First-principles data

PBE+D3(BJ) run on vanadium(IV) sulfide, sheet, two monolayers in the same orientation, sulfur above sulfur finished: a = 3.133 Å, mean nearest-neighbour distance = 2.333 Å, thickness between the outermost atoms = 9.182 Å, vertical separation of the two layer centers = 6.222 Å
DFT-PBE run on rock-salt zirconium(III) nitride (Fm-3m, cubic) finished: a = 4.595 Å, density ρ = 7.206 g/cm^3, mean nearest-neighbour distance = 2.297 Å, average bond length from Zr to its 6 closest atoms = 2.297 Å [lab value: a = 4.567 Å (NaCl type), density 7.37 g/cm³]
rVV10 run on AuB2C2Li (P-3m1, trigonal) finished: a = 2.730 Å, lattice parameter c = 10.06 Å, density ρ = 6.379 g/cm^3, mean nearest-neighbour distance = 1.896 Å, average bond length from Li to its 12 closest atoms = 2.359 Å
PBE+D3(BJ) run on MoSTe, sheet, bilayer, one layer rotated by 180°, S directly above Te finished: a = 3.318 Å, mean nearest-neighbour distance = 2.515 Å, thickness between the outermost atoms = 10.42 Å, vertical separation of the two layer centers = 7.032 Å
DFT-PBEsol run on CrFN (Cmmm, orthorhombic) finished: a = 6.235 Å, b = 6.936 Å, lattice parameter c = 2.850 Å, density ρ = 4.581 g/cm^3, mean nearest-neighbour distance = 1.904 Å, average bond length from Cr to its 6 closest atoms = 1.952 Å
PBE+D3(BJ) run on indium(II) selenide, sheet, parallel-stacked bilayer with Se in the hollow position finished: a = 4.032 Å, mean nearest-neighbour distance = 2.662 Å, thickness between the outermost atoms = 13.71 Å, vertical separation of the two layer centers = 8.326 Å
DFT-PBEsol run on BaHf2O6Sr (P4/mmm, tetragonal) finished: a = 4.141 Å, lattice parameter c = 8.282 Å, density ρ = 7.925 g/cm^3, mean nearest-neighbour distance = 2.234 Å, average bond length from Hf to its 6 closest atoms = 2.071 Å
r2SCAN+D3(BJ) run on stannic selenide, sheet, bilayer, parallel stacking, Se above subsurface Se finished: a = 3.823 Å, mean nearest-neighbour distance = 2.712 Å, thickness between the outermost atoms = 9.395 Å, vertical separation of the two layer centers = 6.243 Å
PBE+D3(BJ) run on zirconium(I) chloride, sheet, parallel bilayer, Cl-on-Zr stacking finished: a = 3.396 Å, mean nearest-neighbour distance = 2.622 Å, thickness between the outermost atoms = 14.73 Å, vertical separation of the two layer centers = 8.869 Å
PBE+D3(BJ) run on AsSbSe2Te, sheet finished: a = 3.957 Å, mean nearest-neighbour distance = 2.771 Å, thickness between the outermost atoms = 6.970 Å
DFT-PBE run on Pd3CoSe2Te2 (P3m1) finished: a = 3.975 Å, lattice parameter c = 11.34 Å, density ρ = 8.470 g/cm^3, mean nearest-neighbour distance = 2.652 Å, average bond length from Se to its 6 closest atoms = 2.690 Å
PBE+D3(BJ) run on gallium monosulfide, sheet, bilayer, one layer rotated by 180°, S directly above Ga finished: a = 3.587 Å, mean nearest-neighbour distance = 2.342 Å, thickness between the outermost atoms = 12.37 Å, vertical separation of the two layer centers = 7.727 Å
DFT (r2SCAN) run on N2TaZr (C2/m, monoclinic) finished: a = 12.26 Å, b = 3.064 Å, lattice parameter c = 5.328 Å, density ρ = 11.04 g/cm^3, mean nearest-neighbour distance = 2.221 Å, interaxial angle β in the conventional cell = 115.6 deg
r2SCAN+D3(BJ) run on paraelectric antimony sulphoiodide finished: a = 8.643 Å, b = 4.081 Å, lattice parameter c = 10.25 Å, density ρ = 5.160 g/cm^3, mean nearest-neighbour distance = 2.687 Å, average bond length from Sb to its 3 closest atoms = 2.621 Å [lab value: a = 8.533, b = 4.104, c = 10.142 Å (powder, 300 K, synchrotron XRD, on the paper's own axes), density 5.33 g/cm³ (308 K, X-ray)]
DFT-PBEsol run on Al2BiSb (P-4m2, tetragonal) finished: a = 4.424 Å, lattice parameter c = 6.253 Å, density ρ = 5.219 g/cm^3, mean nearest-neighbour distance = 2.698 Å, average bond length from Sb to its 4 closest atoms = 2.686 Å
PBE+D3(BJ) run on CSSiSn, sheet, two monolayers stacked with a 180° twist, tin above tin finished: a = 3.487 Å, mean nearest-neighbour distance = 2.011 Å, thickness between the outermost atoms = 10.97 Å, vertical separation of the two layer centers = 7.076 Å
rev-vdW-DF2 run on B2CTe, sheet, two monolayers stacked with a 180° twist, boron above boron finished: a = 3.070 Å, mean nearest-neighbour distance = 1.801 Å, thickness between the outermost atoms = 9.436 Å, vertical separation of the two layer centers = 6.321 Å
PBE+D3(BJ) run on BiSbTe3, sheet, two layers, turned 180°, Te over Sb finished: a = 4.295 Å, mean nearest-neighbour distance = 3.054 Å, thickness between the outermost atoms = 17.76 Å, vertical separation of the two layer centers = 10.26 Å
rev-vdW-DF2 run on GeSSb2Te3, sheet, two monolayers in the same orientation, tellurium above tellurium finished: a = 4.151 Å, mean nearest-neighbour distance = 2.909 Å, thickness between the outermost atoms = 25.17 Å, vertical separation of the two layer centers = 14.52 Å
PBE+D3(BJ) run on gallium monotelluride, sheet, bilayer, one layer rotated by 180°, Te directly above Ga finished: a = 4.073 Å, mean nearest-neighbour distance = 2.561 Å, thickness between the outermost atoms = 13.38 Å, vertical separation of the two layer centers = 8.368 Å
PBE+D3(BJ) run on tungsten(IV) sulfide, sheet, two monolayers in the same orientation, sulfur above sulfur finished: a = 3.156 Å, mean nearest-neighbour distance = 2.409 Å, thickness between the outermost atoms = 9.836 Å, vertical separation of the two layer centers = 6.683 Å
PBE+D3(BJ) run on Ga2SeS, sheet, two layers, turned 180°, Se over S finished: a = 3.688 Å, mean nearest-neighbour distance = 2.419 Å, thickness between the outermost atoms = 13.23 Å, vertical separation of the two layer centers = 8.483 Å
DFT-PBEsol run on cubic strontium titanium oxide finished: a = 3.891 Å, density ρ = 5.172 g/cm^3, mean nearest-neighbour distance = 2.107 Å, average bond length from Ti to its 6 closest atoms = 1.946 Å [lab value: a = 3.9 Å (cubic), density 5.12 g/cm³ (perovskite, from unit-cell volume)]
PBE+D3(BJ) run on indium(II) sulfide, sheet finished: a = 3.860 Å, mean nearest-neighbour distance = 2.531 Å, thickness between the outermost atoms = 5.189 Å
DFT-PBEsol run on InGaN2 (Pmc21) finished: a = 3.339 Å, b = 5.844 Å, lattice parameter c = 5.451 Å, density ρ = 6.637 g/cm^3, mean nearest-neighbour distance = 1.998 Å, average bond length from Ga to its 4 closest atoms = 1.962 Å
r2SCAN+D3(BJ) run on SnSSe, sheet, two layers, parallel, Se over S finished: a = 3.735 Å, mean nearest-neighbour distance = 2.626 Å, thickness between the outermost atoms = 9.876 Å, vertical separation of the two layer centers = 6.832 Å
PBE+D3(BJ) run on BiScSe2Te, sheet, bilayer, parallel stacking, Te above subsurface Se finished: a = 4.040 Å, mean nearest-neighbour distance = 2.830 Å, thickness between the outermost atoms = 16.55 Å, vertical separation of the two layer centers = 9.706 Å
DFT-PBEsol run on CaBi2 (Cmcm) finished: a = 4.722 Å, b = 16.84 Å, lattice parameter c = 4.508 Å, density ρ = 8.489 g/cm^3, mean nearest-neighbour distance = 3.252 Å, average bond length from Bi to its 12 closest atoms = 3.525 Å [lab value: a = 4.721, c = 4.619 Å (ZrSi2-type orthorhombic, 273 K, Cmcm setting, powder X-ray diffraction, on the paper's own axes)]
PBE+D3(BJ) run on vanadium(IV) selenide (P-3m1, trigonal) (remark: not the ground state) finished: a = 3.300 Å, lattice parameter c = 5.979 Å, density ρ = 6.150 g/cm^3, mean nearest-neighbour distance = 2.473 Å, average bond length from V to its 6 closest atoms = 2.473 Å [lab value: a = 3.358, c = 6.101 Å (1T polytype, 300 K, powder X-ray diffraction)]
DFT-PBE run on alpha-ThSi2-type LaSi2 (I41/amd) finished: a = 4.343 Å, lattice parameter c = 13.83 Å, density ρ = 4.967 g/cm^3, mean nearest-neighbour distance = 2.620 Å, average bond length from Si to its 3 closest atoms = 2.409 Å [lab value: a = 4.322, c = 13.86 Å (α-ThSi2 type), density 5.17 g/cm³ (ThSi2 type)]
PBE+D3(BJ) run on ScSbSeTe2, sheet, two layers, parallel, Se over Sc finished: a = 4.085 Å, mean nearest-neighbour distance = 2.846 Å, thickness between the outermost atoms = 17.03 Å, vertical separation of the two layer centers = 10.03 Å
PBE+D3(BJ) run on Al2PbGeI2, sheet, two layers, parallel, I over I finished: a = 3.994 Å, mean nearest-neighbour distance = 2.828 Å, thickness between the outermost atoms = 21.32 Å, vertical separation of the two layer centers = 12.66 Å